[optB86b-vdW] SnTaS4 (P2/m, no. 10): density of states within about 0.2 eV of the Fermi level = 0.413 states/eV per atom
[PET-OMat-S (machine-learned potential)] ordered Hf0.5Zr0.5N (P4/mmm, no. 123): formation energy = -1.8 eV per atom
[TPSS] Cu3Pt2Co3 (P-4m2, no. 115), +2.25% strain applied along the [001] axis: net magnetic moment = 0.8 μB per atom
[PBE+D3] rock-salt AgCl (Fm-3m): volume = 21 Å³ per atom [measured: volume = 21.33 Å³/atom (diffraction)]
[MEAM (force field)] 24R-SiC (R3m, no. 160), biaxially strained by +2.4% in the (0001) plane: volume = 11 Å³ per atom [measured: unstrained SiC (24-layer polytype, R3m): volume = 10.37 Å³/atom (diffraction)]
[PET-OMat-S (machine-learned potential)] monoclinic GaInO3 (C2/m, no. 12), biaxially strained by +1.6% in the (001) plane: volume = 13 Å³ per atom [measured: unstrained GaInO3 (P63/mmc): volume = 11.42 Å³/atom (diffraction)]
[GGA-PBE] Cd6S4SeTe (P3m1, no. 156): volume = 28 Å³ per atom
[rev-vdW-DF2] ordered WSe0.25Te1.75 (P3m1, no. 156), -2% strain applied along the [1-100] axis (remark: doubtful): mean electron effective mass = 0.45 electron masses
[GGA-PBEsol] ZrOS (P-4m2), at 5 GPa: volume = 17 Å³ per atom [measured: ZrOS (P213) at ambient pressure: volume = 15.40 Å³/atom (diffraction)]
[vdW-DF-cx] ordered HfS0.5Se0.75Te0.75 (P3m1, no. 156) (remark: doubtful): density of states within about 0.4 eV of the Fermi level = 0.187 states/eV per atom
[rev-vdW-DF2] Pb4C3Ge (Amm2, no. 38), -3% biaxial strain in (010), no Poisson relaxation: density of states within about 0.2 eV of the Fermi level = 0.176 states/eV per atom, energy relative to the unstrained cell = 19.33 meV/atom, mean in-plane stress, positive in tension = -4.816 GPa
[revTPSS] SnHfPb2O6 (P4/mmm, no. 123), at a pressure of 20 GPa: hole mass (harmonic mean over directions) = 0.432 m_e
[PBE0@PBE] rock-salt NaF (Fm-3m, no. 225), sheared by +3% between the [001] and [110] axes: calculated band gap = 8.9 eV [measured: unstrained NaF (Fm-3m): band gap = 11.5 eV]
[GGA-PBE] Al2RuBiO6 (R3, no. 146) (remark: doubtful: it includes the strain energy of another functional's geometry): formation energy = -1.8 eV per atom
[GGA-PBEsol] TiLa2CaO6 (P2_1/c, no. 14), +0.75% strain applied along the [010] axis (remark: doubtful): hole mass (harmonic mean over directions) = 2.961 m_e
[MACE-MPA-0 (machine-learned potential)] Al2BAs3 (P3m1, no. 156): volume = 20 Å³ per atom
[r2SCAN meta-GGA] SnS2, sheet: ionization potential = 7.1 eV
[DFT-LDA] SnI2 (Pnma, no. 62): hole mass (harmonic mean over directions) = 0.966 m_e
[DFT-LDA] Ga2Sr3O5Cl2 (I4/mmm, no. 139): volume = 15 Å³ per atom [measured: Ga2Sr3O5Cl2 (P21): volume = 18.25 Å³/atom (diffraction)]
[HSE06 hybrid DFT] wurtzite AlAs: calculated smallest direct gap = 2.531 eV [measured: AlAs (cubic, F-43m): smallest direct gap = 2.95 eV]
[r2SCAN meta-GGA] ordered TiTe0.25S0.75 (P-6m2, no. 187): density of states within about 0.2 eV of the Fermi level = 0.620 states/eV per atom
[GGA-PBE] BaCaMn2O6 (Fm-3m) (remark: not the ground state; doubtful): density of states within about 0.2 eV of the Fermi level = 0.301 states/eV per atom, spin polarisation near the Fermi level = 92.02 %
[HSE06 hybrid DFT] ScGe2SbTe5 (P3m1, no. 156): calculated smallest direct gap = 0.634 eV
[GGA-PBE] BiInPF, ultrathin sheet (remark: doubtful): electron affinity = 4.8 eV
[SevenNet-l3i5 (machine-learned potential)] ordered Sn0.7Si0.3 (R3m, no. 160): elastic constant C44 = 13.42 GPa, Poisson's ratio (Hill average) = 0.327, Vickers hardness (empirical estimate) = 2.472 GPa, longitudinal speed of sound in a polycrystal = 3.616 km/s, transverse speed of sound in a polycrystal = 1.833 km/s, elastic Debye temperature = 194.3 K
[GGA-PBEsol] SnHf3O8 (P-43m, no. 215): lowest optical phonon at the zone centre (negative if imaginary) = 115.2 cm⁻¹, mean electronic relative permittivity = 5.140, long-wavelength refractive index (mean over directions) = 2.267, birefringence (extraordinary less ordinary index) = 0.000
[GGA-PBE] Cd2BaP2 (P-3m1, no. 164), biaxially strained by +1% in the (11-20) plane: calculated band gap = 0.7 eV [measured: unstrained Cd2BaP2 (P-3m1): band gap = 1.46 eV (powder, photoluminescence)]
[GGA-PBE] La3Ge2N3O4 (Immm): volume = 13 Å³ per atom
[GGA-PBE] Sn4Mn6LuGe2 (P6/mmm, no. 191): volume = 16 Å³ per atom
[PBE+D3(BJ)] In2PI (P3m1), at 1.5 GPa: density of states within about 0.4 eV of the Fermi level = 0.212 states/eV per atom
[optB88-vdW] orthorhombic GeS: volume = 22 Å³ per atom [measured: volume = 20.48 Å³/atom (diffraction)]
[r2SCAN meta-GGA] ordered ZrSe0.25Te1.75 (P3m1, no. 156): density of states within about 0.4 eV of the Fermi level = 0.371 states/eV per atom